We ran r²SCAN+D3(BJ) on trigonal Sn3HfS8 [P-3m1, No. 164] and found that its calculated band gap Eg is 1.02 eV.
When an ultrathin sheet of monoclinic ZrHfS4 [C2/m, No. 12] (2 layers) is calculated with PBE0@PBE, the calculated direct band gap is 2.665 eV.
We ran HSE06@PBE on the (110) facet of zincblende CdSe [F-43m, No. 216] (17.2 Å film) and found that its ionization potential (IP) is 6.21 eV. In experiments on CdSe (wurtzite, P63mc), the ionisation energy is 6.62 eV ((110) face, photothreshold).
When a V_Pd^× center (4-fold site) in orthorhombic Pd2Si [Pnma, No. 62] (24-atom cell) is calculated with GGA-PBE, the N(E) within ~0.4 eV of EF is 0.210 states/eV per atom.
We ran LDA on the (010) facet of orthorhombic SnGeSi4 [Imm2, No. 44] (8.1 Å film, hydrogen-capped) and found that its ionization potential (IP) is 4.62 eV.
When the (001) facet of cubic ZnSb2 [Pa-3, No. 205] (16.4 Å film) is calculated with optB88-vdW, the E_vac − EF is 4.76 eV.
When orthorhombic Pt3Ta [Pmmn, No. 59] is calculated with CHGNet 0.3.0 (machine-learned potential), the atomic volume is 16.0 Å^3/atom. Measurements on it find a volume of 15.39 Å³/atom (diffraction).
We ran HSE06@PBE on the (110) facet of orthorhombic GeSiO4 [C2221, No. 20] (10.2 Å film) and found that its ionization potential (IP) is 9.71 eV.
We ran MACE-MPA-0 (machine-learned potential) on a Fe_Ga center (site 3 of 3) in trigonal Ga3InN4 [P3m1, No. 156] (1 in 12) and found that its ΔE_sub is 2.40 eV.
When the (100) facet of tetragonal GaPO4 [I-4, No. 82] (4.9 Å film) is calculated with SevenNet-0+D3(BJ) (machine-learned potential), the specific surface energy is 0.92 J/m^2.
We ran PET-OMat-S (machine-learned potential) on monoclinic Ca5Ba2 [C2/m, No. 12] and found that its E_form is 0.03 eV/atom.
We ran GGA-PBE on a neutral Nb-on-W antisite (site 1 of 2) in TaNbW2Se8 [Pmm2] (24-atom cell) (remark: doubtful) and found that its N(E) within ~0.4 eV of EF is 0.508 states/eV per atom.